compound  symmetry  functional  volume [Å³ per atom]  experimental value
NdIr3B2  P6/mmm  GGA-PBEsol  13.5  -
trigonal K4Hf5O12  P-3m1, No. 164  HSE  14.4  -
monoclinic AlMoO3  C2/c, No. 15  r²SCAN+U  12.4  -
Sb2SeS2  R-3m  HSE06+D3  23.9  -
rhombohedral NaPb2BiO6  R3, No. 146  r²SCAN  14.5  -
tetragonal AgIn5Se8  P-42m, No. 111  rev-vdW-DF2  28.6  volume = 27.86 Å³/atom (diffraction)
tetragonal SrRh2P2  I4/mmm, No. 139  GGA-PBEsol  17.8  -
monoclinic Cu2HgSiSeS3  Cm, No. 8  r²SCANh  20.0  -
tetragonal Ni3Cu4  I4/mmm, No. 139  r²SCAN  11.0  -
chalcopyrite AgGaSe2  I-42d  HSE  25.1  volume = 24.26 Å³/atom (diffraction)
monoclinic Ag2PbF8  C2/m, No. 12  r²SCAN+rVV10  14.1  -
CdIn2Pb3  Cmmm  r²SCAN  28.4  -
orthorhombic TlY2CuSe4  Cmcm, No. 63  HSE  25.9  -
orthorhombic HfMoGe  Pnma, No. 62  r²SCAN  17.1  -
ferroelectric LiNbO3  R3c  r²SCAN  10.6  volume = 10.61 Å³/atom (293 K, diffraction)
orthorhombic YPtGe2  Immm, No. 71  r²SCAN  19.3  -
tetragonal CrPt6Al  P4/mmm, No. 123  r²SCAN  14.8  -
tetragonal Pd5BiSe2  I4/mmm, No. 139  vdW-DF3-opt2  18.9  -
rhombohedral Sb3Se4  R-3m, No. 166  optB86b-vdW  27.1  -
cubic CeO2  -  r²SCAN+U  13.4  volume = 13.18 Å³/atom (298 K, diffraction)
tetragonal Cu2TeBr  I-42d, No. 122  r²SCAN  24.3  -
Li4TiO4  Cmcm  HSE  9.9  -
orthorhombic Co2TeSeBr2  Pmm2, No. 25  r²SCAN+rVV10  22.0  -
tetragonal Tb2MgNi2  P4/mbm, No. 127  vdW-DF-cx  19.5  -
monoclinic MgAuInSe3  Cm, No. 8  r²SCAN+rVV10  27.0  -
orthorhombic TiVO4  C222_1, No. 20  PBE0  11.1  -
tetragonal Pt3Si2  I4/mmm, No. 139  r²SCAN  14.4  -
tetragonal FeNiPt2  P4/mmm, No. 123  r²SCAN  13.5  -
monoclinic CuMg5O6  C2/m, No. 12  r²SCAN+U  9.3  -
AsSe2  C2  r²SCAN+rVV10  26.5  -
Tl3AsSe4  Pnma  r²SCAN  31.2  -
MgSb2O6  P42/mnm  HSE  11.2  volume = 10.97 Å³/atom (diffraction)